Calculated properties

In the lab, Zn2As2O7 (C2/c) shows a volume of 12.13 Å³/atom (240 K, diffraction). We ran r2SCAN meta-GGA on zinc pyroarsenate (P2₁/c, monoclinic) and found that its volume is 12 Å³/atom.
We ran r2SCAN meta-GGA on Mg5Nb4O15 (P-3) and found that its net moment is 0.0 μB/atom.
We ran r2SCAN+rVV10 on a Ba₂CaB₂N₄(112̄0) slab (R3̄m, rhombohedral) (remark: perhaps lowered by a distortion) and found that its surface energy is 1.9 J/m2.
When TmZrGe₄ (Amm2, orthorhombic) is calculated with r2SCAN meta-GGA, the energy of formation is -0.6 eV/atom.
When Pt₃B (P6₃/mcm, hexagonal) is calculated with r2SCAN meta-GGA, the density is 18.22 g/cm³, the cohesive energy is 6.03 eV/atom and the states at Fermi level is 0.331 per eV per atom.
When TaRh₂B₂ (P3₁, trigonal) is calculated with r2SCAN meta-GGA, the density is 11.07 g/cm³, the cohesive energy is 6.53 eV/atom and the states at Fermi level is 0.501 per eV per atom.
We ran HSE06 hybrid DFT on LiDyO₂ (R3̄m, rhombohedral) (remark: 4f levels left out) and found that its calculated least direct gap is 6.44 eV.
We ran r2SCAN+U on AlTi3O8 (P-1) (no spin) and found that its energy of formation is -3.1 eV/atom.
Experiment gives La2O3 (P-3m1) a density of 6.51 g/cm³ (approximate) and a cohesive energy of 6.98 eV per atom (atomization enthalpy at 298 K, from measured heats, thermochemical cycle). When lanthanum oxide (P4₂/nmc, tetragonal) is calculated with r2SCAN meta-GGA, the density is 5.89 g/cm³ and the cohesive energy is 6.92 eV/atom.
We ran r2SCAN meta-GGA on AgMnSn₆O₁₆ (Pmmm, orthorhombic) and found that its energy of formation is -1.6 eV/atom.
When NiTi11O24 (Pmma) is calculated with r2SCAN+U, the net moment is 0.0 μB/atom.
When CuCd₃InS₅ (P1, triclinic) is calculated with r2SCAN meta-GGA, the volume is 24 Å³/atom.
When Pd₁₆AlBi₇ (I4mm, tetragonal) is calculated with r2SCAN meta-GGA, the volume is 18 Å³/atom.
When TcFeAl₂ (Fm3̄m, cubic) is calculated with r2SCAN meta-GGA, the energy of formation is -0.3 eV/atom.
We ran r2SCAN+rVV10 on the (110) surface of CaSnTeSe (P4/mmm) and found that its ionization energy is 4.1 eV.
We ran r2SCAN+U on V3O4 (P1) and found that its volume is 11 Å³/atom.
When ZnB6N6 (Pmm2) is calculated with r2SCAN meta-GGA, the volume is 11 Å³/atom.
We ran r2SCAN meta-GGA on Cr₃Mo₂O₁₂ (Pbcn, orthorhombic) and found that its bulk modulus is 40 GPa.
When Ba₂LaCu₄Au (R3̄m, rhombohedral) is calculated with r2SCAN meta-GGA, the volume is 26 Å³/atom.
We ran r2SCAN meta-GGA on LiTcO4 (F-43m) and found that its energy of formation is -1.8 eV/atom.
We ran r2SCAN meta-GGA on Lu₂Mn₂B₇C (Pmc2₁, orthorhombic) and found that its density is 8.30 g/cm³, its energy above competing phases is 38 meV/atom, its cohesive energy is 6.11 eV/atom and its states at Fermi level is 0.20 per eV per atom.
When RbBa4Nb11O22 (P4/mmm) is calculated with r2SCAN meta-GGA, the energy of formation is -2.8 eV/atom.
When Ti₅AlBi₃ (P6₃/mcm, hexagonal) is calculated with r2SCAN meta-GGA, the bulk modulus is 106 GPa.
We ran r2SCAN+rVV10 on Li₂MgZnSb₂ (P4̄m2, tetragonal) and found that its shear modulus is 30 GPa and its Young's modulus is 74 GPa.